Compound & Symmetry & System & Method & Remark & Result & observed \\
\hline
WC-type MoP & - & at 2.5 gigapascals & LDA & - & density of states within about 0.2 eV of the Fermi energy 0.365 states/eV per atom; average Fermi velocity 6.555 10⁵ m/s & - \\
Mn3Sn & P63/mmc, hexagonal & - & GGA-PBEsol & - & net spin moment 1.2 Bohr magnetons per atom & - \\
PbSnO2 & P4mm & +3.6% biaxial strain in the (001) plane & rev-vdW-DF2 & without LO-TO splitting & maximum zone-center phonon frequency (no LO-TO splitting) 368 cm⁻¹ & - \\
HTlO2 & Pa-3, cubic & - & GGA-PBEsol & - & bulk elastic modulus 135 GPa & - \\
Pb2SnTiO6 & Pmm2 & +6.75% shear strain between [100] and [010] & HSEsol & - & computed band-gap energy 3.0 eV & - \\
GaSi3 & Fm-3m, cubic & - & GGA-PBE & - & heat of formation 0.5 eV per atom & - \\
SrCu2Ga & R-3m, rhombohedral & - & PBE+D3(BJ) & - & density of states within about 0.2 eV of the Fermi energy 0.482 states/eV per atom; average Fermi velocity 6.285 10⁵ m/s & - \\
PbCaF4 & R-3m, rhombohedral & - & r²SCAN & doubtful: it includes the strain energy of another functional's geometry & heat of formation -3.4 eV per atom & - \\
ordered Ge1.5Si1.5P4 & C2, monoclinic & - & GGA-PBEsol & - & density of states within about 0.4 eV of the Fermi energy 0.265 states/eV per atom & - \\
RuNiGe2 & Pmn21 & -3% biaxial strain in the (010) plane & PET-OMat-S+D3(BJ) (machine-learned potential) & - & cell volume per atom 14 Å³/atom & - \\
SnSSe & - & two-dimensional structure, lattice fixed to that of WSSe & HSEsol & - & computed band-gap energy 0.0 eV & - \\
NaCl-type SnSe & - & ε_biax = -2% in the (001) plane & PET-OMat-S (machine-learned potential) & - & E_strained − E_unstrained 9.389 meV per atom; average in-plane normal stress (+ tensile, − compressive) -2.872 GPa & - \\
CuAu3 & Pm-3m, cubic & - & GGA-PBEsol & - & cell volume per atom 16 Å³/atom & volume = 17.07 Å³/atom (diffraction) \\
Y3InAlN5 & Cm & - & r²SCAN & - & conduction-band effective mass 0.43 m0 & - \\
TiVCN & P4/mmm, tetragonal & - & GGA-PBEsol & - & bulk elastic modulus 310 GPa & - \\
Na2CO3 & C2/m & - & GGA-PBEsol & - & minimum optical phonon frequency ω_min at the Γ point (imaginary modes negative) -72.30 cm⁻¹; mean electronic dielectric constant ε∞ 2.376; zero-frequency electronic refractive index (directional average) 1.542 & refractive index = 1.535 (powder) \\
PbHf2SiO8 & Pm, monoclinic & - & PET-OMat-S (machine-learned potential) & without LO-TO splitting & maximum zone-center phonon frequency (no LO-TO splitting) 831 cm⁻¹ & - \\
ScAlPAs & Pmm2, orthorhombic & - & revPBE & - & computed smallest direct gap 1.402 eV & - \\
CdZnSe2 & R3m & - & GGA-PBEsol & - & theoretical density 5.513 g/cm3; ⟨dNN⟩ 2.492 angstrom; lattice constant a 4.137 angstrom; length of lattice vector c 20.47 angstrom; Se-site bond length averaged over the 4 nearest neighbours 2.545 angstrom & - \\
ordered In0.6Ga0.4P & R3m, rhombohedral & uniaxially strained by -1.5% along [11-20] & GGA-PBEsol & - & lattice constant a 4.030 angstrom; length of lattice vector c 49.71 angstrom; theoretical density 4.597 g/cm3; ⟨dNN⟩ 2.433 angstrom; shortest P nearest-neighbour distance 2.349 angstrom; distance from phosphorus to the furthest atom in its first coordination sphere 2.544 angstrom & - \\
LuNi2Si2 & I4/mmm, tetragonal & lattice fixed to that of ScNi2Si2 & GGA-PBEsol & - & density of states within about 0.2 eV of the Fermi energy 0.639 states/eV per atom; ħω_p (directional average) 5.240 eV; ωp (basal plane) 4.638 eV; c-axis unscreened plasma energy 6.273 eV; direction-averaged ρλ 8.868 10⁻¹⁶ Ω m²; basal-plane ρλ 10.72 10⁻¹⁶ Ω m² & - \\
Mg2CdZn5Se8 & R3m, rhombohedral & - & PET-OMat-S (machine-learned potential) & - & minimum optical phonon frequency ω_min at the Γ point (imaginary modes negative) 21.16 cm⁻¹ & - \\
In7As2Sb5 & R3m, rhombohedral & - & LDA & - & cell volume per atom 32 Å³/atom & - \\
BaSrFeBiO6 & F-43m & - & GGA-PBEsol & not the ground state & lattice constant a 8.179 angstrom; theoretical density 7.111 g/cm3; ⟨dNN⟩ 2.108 angstrom; shortest Sr nearest-neighbour distance 2.897 angstrom; distance from strontium to the furthest atom in its first coordination sphere 2.897 angstrom & - \\